Compound & Space group & experiment & Method & Mean atomic volume [Å^3/atom] \\
\hline
strontium oxide (SrO) & P6$_3$/mmc & SrO (Fm-3m): volume 17.18 Å³/atom (diffraction) & HSE06 hybrid DFT & 17.1 \\